Simulation summary

Calculations on orthorhombic Fe2SrOS2 in Pmmn, No. 59 with r2SCAN+rVV10 yield a highest magnetic moment on any atom of 2.91 μB, a saturation magnetization of 0.00 T and an energy of the lowest non-ferromagnetic order relative to the ferromagnetic state of -81 meV per magnetic atom. Experiment gives Fe2SrOS2 (Pmmn) an ordered moment of 3.31 μB (for Fe, 10 K, neutron powder diffraction).